Compound, Symmetry, Case, experiment, Method, Result
K2SnCl6, P2_1/c, -, K2SnCl6 (P4/mnc): volume 27.61 Å³/atom (diffraction), MACE-MPA-0 (machine-learned potential), atomic volume 31.0 Å^3/atom
high-temperature clinoenstatite (MgSiO3), -, -, -, PBE, conduction-band effective mass 0.43 mₑ
Ba2Zn3As2O2, I4/mmm, -, a = 4.22 Å, PBEsol, lattice constant a 4.143 Å; cell length c 19.46 Å; ρ 6.488 g/cm³; mean nearest-neighbour (NN) spacing 2.426 Å
AlB2N3, Cm, at 2 GPa, -, LDA, atomic volume 8.6 Å^3/atom